Simulation summary

| compound | symmetry | system | functional | remark | result | measured |
|---|---|---|---|---|---|---|
| Al4As3Sb | #160 | +2% biaxial strain parallel to (0001) | PET-OMAD-S (machine-learned potential) | - | V/N 25 Å^3/atom | - |
| Lu2ScTl9 | #164 | - | PET-OMAD-S (machine-learned potential) | - | ΔH_f -0.2 eV/atom | - |
| ScGaIn2O6 | #146 | +5.4% [11-20]/[0001] shear strain | DFT (PBE) | doubtful | directionally averaged hole effective mass (harmonic mean) 2.034 m0 | - |
| NiW2 | Fm-3m | - | PET-OMat-S (machine-learned potential) | - | ΔH_f 0.8 eV/atom | - |
| LaGdCuO4 | #65 | - | hybrid DFT (HSE06) | doubtful | magnetic moment 1.0 μB/atom | - |
| WMoS2Se2 | #156 | - | optB88-vdW | - | CBM effective mass 0.52 m0 | - |
| weberite-type Y3TaO7 | #20 | [010] axis strained uniaxially by -2% | HSE06@PBE | - | computed bandgap energy 5.5 eV | - |
| cubic pyrochlore Y2Ge2O7 | - | [111] axis strained uniaxially by +2.4% | DFT (PBEsol) | - | computed bandgap energy 3.1 eV | - |
| WTeO6 | P4/mmm | at 5 GPa | DFT (r2SCAN) | - | change in cell volume -2.046 % | - |
| sapphire (Al2O3) | - | - | DFT (PBE) | - | cell parameter a 4.815 angstrom; c 13.14 angstrom; volumetric mass density 3.851 g cm⁻³; nearest-neighbor distance averaged over all atoms 1.876 angstrom | a = 4.754, c = 12.982 Å (diffraction), density 3.9 g/cm³ (Dupont fibre) |
| HfNbO4 | #65 | - | LAK | doubtful: it includes the strain energy of another functional's geometry | ΔH_f -3.3 eV/atom | - |
| TaNbP2 | #174 | - | DFT (PBE) | doubtful: it includes the strain energy of another functional's geometry | ΔH_f -0.5 eV/atom | - |
| WSSe | #187 | +1% biaxial strain parallel to (0001) | GFN1-xTB (tight binding) | - | CBM effective mass 0.56 m0 | - |
| zinc-blende BAs | - | - | GFN1-xTB (tight binding) | - | V/N 13 Å^3/atom | volume 13.63 Å³/atom (diffraction) |
| ScB3N4 | #187 | - | DFT (LDA) | - | N(E) within ~0.2 eV of E_F 0.133 states/eV per atom | - |
| ZnSnN2 | #160 | -1% biaxial strain parallel to (0001) | DFT (PBEsol) | - | computed bandgap energy 0.0 eV | - |
| Al3NPAs | #156 | -1.6% biaxial strain parallel to (0001) | DFT (PBEsol) | - | V/N 17 Å^3/atom | - |
| LiPt7 | #225 | - | DFT (PBE) | - | N(E) within ~0.2 eV of E_F 1.150 states/eV per atom | - |
| ScTiAl2O6 | P-3m1 | - | DFT (PBEsol) | - | magnetic moment 0.1 μB/atom | - |
| alpha′-Ag3In | #221 | - | PET-MAD-S 1.6 (machine-learned potential) | without LO-TO splitting | highest phonon wavenumber at q = 0 (without LO–TO splitting) 145 cm^-1 | - |
| AlInN2 | R-3m | on the lattice of ScInN2 | DFT (PBEsol) | doubtful | ε(0) 111 | - |
| C16 Zr2Ni | I4/mcm | +2% biaxial strain in the (001) plane | PET-OMAD-S (machine-learned potential) | - | V/N 18 Å^3/atom | unstrained Zr2Ni (I4/mcm): volume 18.32 Å³/atom (diffraction) |
| Se | #152 | - | PBE+D3(BJ) | - | bulk elastic modulus 29 GPa | bulk modulus 8.3 GPa (298 K) |
| In2GaAlSe6 | #8 | - | DFT (PBEsol) | - | directionally averaged hole effective mass (harmonic mean) 0.664 m0 | - |